Q: What does r²SCAN+U give for GaCuF6 in R-3?
A: The atomic volume is 11.1 Å^3/atom.

Q: What does r²SCAN+rVV10 give for CdKSb in P4/nmm?
A: The atomic volume is 31.4 Å^3/atom.

Q: What does r²SCAN+rVV10 give for Si8Te7S in R3m?
A: The atomic volume is 24.3 Å^3/atom.

Task: estimate the r²SCAN+rVV10 result for HgBa2S3 in Pnma.
Answer: atomic volume 27.9 Å^3/atom

Task: estimate the r2SCAN result for cesium tellurite (Cs2TeO3) in P321.
Answer: atomic volume 26.6 Å^3/atom

Q: What does r2SCAN give for La3Si6N11 in P4bm?
A: The atomic volume is 12.6 Å^3/atom.
As measured, La3Si6N11 (P4bm) has a volume of 12.59 Å³/atom (293 K, diffraction).

Q: What does r2SCAN give for Al3MgNa in I-4m2?
A: The atomic volume is 22.2 Å^3/atom.

Task: estimate the r2SCAN result for SnAg2Ba2 in C2/c.
Answer: atomic volume 31.0 Å^3/atom